First-principles data

When TaCuAl10 [R-3] (-2% uniaxial strain along [0001]) is calculated with PBEsol, the density of electronic states g(E) within roughly 0.4 eV on either side of the Fermi level is 0.404 states/eV per atom, the E(ε) − E(0) is 3.245 meV/atom and the σ (uniaxial, tension positive) is -3.451 GPa.
We ran PBE on trigonal LiNbO2 [No. 156] and found that its E_form is -2.16 eV per atom.
When unstrained Al2Cu (I4/mcm) is measured, the density is 4.35 g/cm³. We ran PBEsol on fluorite-type Al2Cu (+1.5% biaxial strain parallel to (001)) and found that its density is 4.077 g/cm^3, its average nearest-neighbor distance is 2.496 Å, its shortest bond length from Al to its first coordination sphere is 2.496 Å, its maximum distance from Al to its first-shell neighbors is 2.496 Å and its ε_zz (z normal to the (001) plane) is -1.187 %.
When orthorhombic W3VO8 [No. 65] is calculated with PBE (remark: doubtful), the density is 9.174 g/cm^3, the average nearest-neighbor distance is 1.972 Å, the unit cell dimension a is 6.872 Å, the b lattice parameter is 6.910 Å, the lattice constant c is 5.569 Å and the mean W-site bond distance (CN = 6) is 2.023 Å.
Measurements on Si3N4 (P63/m) at ambient pressure find a volume of 10.40 Å³/atom (295 K, diffraction). We ran r2SCAN on hexagonal Si3N4 [No. 176] (under a pressure of 15 GPa, starting symmetry P63/m) and found that its mean atomic volume is 9.9 A^3/atom.
When tetragonal HfZrO4 [No. 115] (under an applied pressure of 12 GPa) is calculated with PBEsol, the relative change in volume ΔV/V_0 is -5.255 %.
We ran RPBE on monoclinic AgGaSSe [No. 5] (ordered, space group I212121) and found that its mean atomic volume is 25.5 A^3/atom.
We ran PBEsol on PtCoNi6 [P4/mmm] and found that its computed VBM–CBM gap is 0.00 eV.
When trigonal W5Te8 [No. 164] is calculated with LAK, the density of electronic states g(E) within roughly 0.4 eV on either side of the Fermi level is 0.642 states/eV per atom.
When NaCl-type AgCl (uniaxially strained by -1.5% along [110]) is calculated with PBEsol+D3 (remark: doubtful), the hole effective mass m_h* harmonically averaged over directions is 0.617 m0.
When zincblende SiGe is calculated with RPBE, the polycrystalline shear modulus in the Voigt-Reuss-Hill approximation is 57.37 GPa, the E_Hill is 136.1 GPa and the C44 is 69.68 GPa.
When tetragonal TiRh (+2.4% biaxial strain parallel to (001)) is calculated with rSCAN, the density of electronic states g(E) within roughly 0.2 eV on either side of the Fermi level is 1.196 states/eV per atom and the mean Fermi speed is 3.657 10⁵ m/s.
When trigonal Cs2Sb2Fe2O7 [No. 164] is calculated with r2SCAN, the magnetic moment per atom is 0.00 Bohr magnetons per atom.
We ran LDA on monoclinic Pd2NiPtGe4 [No. 6] (-0.8% biaxial strain parallel to (001)) and found that its computed VBM–CBM gap is 0.00 eV.
When trigonal Nd2Se3 [No. 164] is calculated with SevenNet-0 (machine-learned potential), the polycrystalline shear modulus in the Voigt-Reuss-Hill approximation is 13.01 GPa, the E_Hill is 35.85 GPa, the C11 is 84.09 GPa, the C12 is 58.33 GPa, the C13 is 52.24 GPa and the C33 is 44.26 GPa.
When trigonal Sb2STe2 [No. 156] is calculated with PBE+D3(BJ), the unit cell dimension a is 4.143 Å, the lattice constant c is 28.73 Å, the density is 6.192 g/cm^3, the average nearest-neighbor distance is 2.918 Å, the shortest bond length from Te to its first coordination sphere is 2.964 Å and the maximum distance from Te to its first-shell neighbors is 3.162 Å.
When γ-GaSe (-1% biaxial strain parallel to (0001)) is calculated with PET-OMAD-S+D3(BJ) (machine-learned potential), the E(ε) − E(0) is 1.817 meV/atom and the mean in-plane stress σ_∥ (positive = tensile) is -1.274 GPa.
We ran PBE on orthorhombic FeCoPtNi [No. 47] (+2% biaxial strain parallel to (001)) and found that its mean atomic volume is 12.8 A^3/atom.
We ran PBE on hexagonal HfMn6Sn4Ge2 [No. 191] and found that its density of electronic states g(E) within roughly 0.4 eV on either side of the Fermi level is 0.534 states/eV per atom, its spin polarization near the Fermi level is -3.81 % and its maximum site-projected spin moment is 2.154 μ_B.
Measurements on Fe (Im-3m) find a density of 7.9 g/cm³ (99.95% pure) and a = 2.86 Å (α, bcc, 293 K). We ran LDA on cubic Fe [No. 229] (relaxed from Fmmm) and found that its density is 8.889 g/cm^3, its average nearest-neighbor distance is 2.384 Å, its unit cell dimension a is 2.753 Å and its minimum nearest-neighbour distance for Fe is 2.384 Å.
We ran HSEsol on Ge2Sc2Te5 [P-3m1] (+2.4% biaxial strain in the (0001) plane, other dimensions held) and found that its computed minimum direct band gap is 1.189 eV.
When Ti6ZnAlC2 [P4/mmm] is calculated with r2SCAN, the E_form is -0.65 eV per atom.
We ran MACE-MPA-0 (machine-learned potential) on trigonal Ga2Al3BN6 [No. 156] and found that its E_form is -0.92 eV per atom.
When cubic Ca3Cd8 [No. 229] is calculated with MACE-MPA-0 (machine-learned potential), the longitudinal wave velocity of the polycrystalline aggregate is 3.172 km s⁻¹, the S-wave velocity of the polycrystalline material is 1.639 km s⁻¹ and the Debye temperature Θ_D from the average sound velocity is 183.7 K.